{"compound": "Ge3Si", "space_group": "P3m1", "system": "+2.25% shear strain between [0001] and [11-20]", "method": "DFT (PBEsol)", "remark": "doubtful: the gap is so narrow that the bands may be crossed or inverted", "theoretical bandgap [eV]": 0.03}
{"compound": "SnBiInTe4", "system": "2D slab", "method": "DFT (LDA)", "theoretical bandgap [eV]": 0.26}
{"compound": "BaSrZr2O6", "space_group": "P4/mmm", "method": "PBE0@PBE", "theoretical bandgap [eV]": 5.84}
{"compound": "BiIn3O6", "space_group": "R3", "system": "ε_biax = +2% in the (11-20) plane, all other strains zero", "method": "RPBE", "theoretical bandgap [eV]": 1.81}
{"compound": "Li2FeCl4", "space_group": "Cmmm", "method": "r2SCAN+rVV10", "theoretical bandgap [eV]": 0.45}
{"compound": "Ga5AlN5P", "space_group": "Cm", "method": "DFT (PBEsol)", "theoretical bandgap [eV]": 0.00}
{"compound": "ZnCdSn2O6", "space_group": "R3", "method": "DFT (PBEsol)", "theoretical bandgap [eV]": 0.96}
{"compound": "ordered In0.5Al0.5P", "space_group": "P-4m2", "system": "+2.4% uniaxial deformation along [001]", "method": "GW (G0W0@PBE)", "theoretical bandgap [eV]": 2.15, "expt.": "In0.5Al0.5P (zincblende random alloy, F-43m): smallest direct gap 2.6 eV (film, low-temperature optical absorption)"}